Simulation summary

| compound | symmetry | system | functional | remark | result | expt. |
|---|---|---|---|---|---|---|
| BaO | F4̄3m, no. 216 | - | r²SCAN | without LO-TO splitting | highest phonon wavenumber at q = 0 (without LO–TO splitting) 265 cm⁻¹ | BaO (Fm-3m): highest zone-centre phonon 146 cm⁻¹ (infrared TO mode) |
| ThSi2-type BaGe₂ | I4₁/amd, no. 141 | - | r²SCAN-L | - | E_form -0.57 eV per atom | - |
| Pb4GeSn3 | Amm2 | - | HSE06 | - | density of states N(E) averaged over approximately E_F ± 0.2 eV 0.116 states/eV per atom | - |
| TiPtGa | P6₃/mmc, no. 194 | - | MACE-MPA-0 (machine-learned potential) | - | E_form -0.84 eV per atom | - |
| WAs₂ | C2/m, no. 12 | biaxially strained by -1% in the (001) plane | r²SCAN | - | distance from As to its farthest first-shell neighbor 2.938 Å; (001) out-of-plane strain 0.636 % | - |
| ordered TlOCl₀.₅I₀.₅ | Pmm2, no. 25 | +3.6% biaxial strain in (001), no Poisson relaxation | LDA | - | density of states N(E) averaged over approximately E_F ± 0.2 eV 0.158 states/eV per atom | - |
| Mg₂Cd₃ZnSe₆ | C222, no. 21 | - | PET-OMAD-S (machine-learned potential) | - | compression modulus 51 GPa | - |
| Zn₄Hg₂Se₄TeS | Cm, no. 8 | - | r²SCAN | - | volume 25.2 Å3/atom | - |